First-principles data

Compound; Space group; System; Method; Remark; Average volume per atom [A^3/atom]; expt.
Pt2Ge; Pnma, no. 62; -; PBE; -; 16; -
ScAlN2; P3m1, no. 156; -; PBE; -; 13; -
SnGe3O8; P2, no. 3; -2% [001] uniaxial strain; optB88-vdW; -; 10; -
Ge2BiSbTe5; Cm; +2% biaxial strain in the (010) plane; PBE; -; 34; -
Hf3ZrN4; Cmmm, no. 65; -; r2SCAN+D3(BJ)-ATM; -; 12; -
Ga3Al3NAs5; Pmm2, no. 25; -0.8% (001) biaxial strain; MACE-MPA-0 (machine-learned potential); -; 21; -
Si5C3; Pm, no. 6; +2% [100] uniaxial strain; GFN1-xTB (tight binding); -; 14; -
AgZn; P4/mmm, no. 123; Cmmm starting structure; PBEsol; -; 15; AgZn (Pm-3m): volume 15.72 Å³/atom (diffraction)
RuCuAl2; Amm2, no. 38; -3% (001) biaxial strain; PBEsol; -; 13; -
spinel Y2CdS4; Fd-3m, no. 227; -3% (001) biaxial strain; PET-OMat-S (machine-learned potential); -; 25; -
BiScO3; I4/mcm; -; PBE; -; 13; BiScO3 (C2): volume 13.73 Å³/atom (diffraction)
Nb2MoRu9; P4/mmm, no. 123; -1.5% (110) biaxial strain; r2SCAN; -; 14; -
In2GaAlN4; Ama2; -; PET-OMAD-S (machine-learned potential); -; 13; -
MnFeCr4S8; F-43m; -; PBEsol; not the ground state; 17; -
SnSiGe2; I-42d, no. 122; -; PBE; -; 26; -
NbWSSe3; P3m1; -1% biaxial strain in the (0001) plane; PBE+D3(BJ); -; 19; -
Au6SnSb; Pmm2; -; PET-MAD-S 1.6 (machine-learned potential); -; 20; -
TiPt7Si5Ge3; Pm, no. 6; +0.75% [100] uniaxial strain; PBEsol; -; 15; -
gamma-P3N5; -; -1.2% (001) biaxial strain; PBEsol+D3(BJ); -; 9; unstrained P3N5 (Imm2): volume 9.25 Å³/atom (diffraction)
TiTaMo6; P4/mmm; +3% uniaxial strain along [100]; PBE; -; 16; -
Al3As2Sb; Imm2, no. 44; +2.4% [100] uniaxial strain; PET-MAD-S 1.6+D3(BJ) (machine-learned potential); -; 25; -
MoV4N5; R-3m; at 8 GPa; r2SCAN; -; 9; -
LuScSi2Se7; C2, no. 5; under 8 GPa; PET-OMAD-S (machine-learned potential); -; 22; -
YAl3O6; C2/m; -; PBE; -; 12; -